1. TiZrTe4, ultrathin sheet, +1.5% biaxial strain in its plane: GGA-PBEsol mean distance to the nearest neighbour 2.792 Å, height between the outermost atoms 3.562 Å, shortest distance from Te to its first shell of neighbours 2.774 Å, longest distance from Te to its first shell of neighbours 2.868 Å
2. delta-vanadium mononitride: GGA-PBEsol (remark: without LO-TO splitting) top optical phonon 391 cm-1
3. double perovskite IrLaBa2O6 (R-3): MACE-MPA-0 (machine-learned potential) energy of formation -2.45 eV/atom
4. WV8Ta3 (R3m), -2.4% biaxial strain in the (0001) plane: GGA-PBE volume 14.6 Å³/atom
5. SnP3 (R-3m), +4.5% uniaxial strain along [0001]: r²SCAN density of states within about 0.2 eV of the Fermi level 0.207 states/eV per atom, energy relative to the unstrained cell 4.664 meV/atom, uniaxial stress, positive in tension 1.365 GPa
6. zinc-blende aluminium antimonide, -3.6% biaxial strain in the (001) plane: GW (G₀W₀@PBE) calculated band gap 1.41 eV; vs measured: unstrained AlSb (sphalerite, F-43m): band gap = 1.6 eV (298 K)
7. ZrHfS4 (P2/m), +6.75% shear strain between [010] and [100]: PBE+D3(BJ) (remark: doubtful) mean electronic relative permittivity 9.681, long-wavelength refractive index (mean over directions) 3.111
8. CoOCl, sheet: PBE+U calculated band gap 1.41 eV
9. LiCuO (C2/c), at 2.5 GPa: GGA-PBEsol volume 10.8 Å³/atom; vs measured: LiCuO (I4/mmm) at ambient pressure: volume = 11.50 Å³/atom (diffraction)
10. Fe2Ba4O7 (P2_1/c): PBE+U energy of formation -2.55 eV/atom
11. Ge2SeTe (Cm), +2% biaxial strain in the (010) plane, other dimensions held: GLLB-SC mean electron mass 0.27 m_e
12. W3MoS5Se3 (Pm): PBE+D3(BJ) volume 18.3 Å³/atom
13. CoLiKO2 (C2/m): PBE+U net moment 0.00 μB/atom
14. Sn2Cu3Ag2Pd (Pm), -2.4% uniaxial strain along [100]: LDA (remark: doubtful) energy relative to the unstrained cell 2.508 meV/atom
15. Fe4ScGd (F-43m): SevenNet-0 (machine-learned potential) longitudinal speed of sound in a polycrystal 4.048 km/s, transverse speed of sound in a polycrystal 1.986 km/s, elastic Debye temperature 268.1 K
16. CaPbH4 (Pmn2_1): PET-OMat-S (machine-learned potential) bulk modulus 36 GPa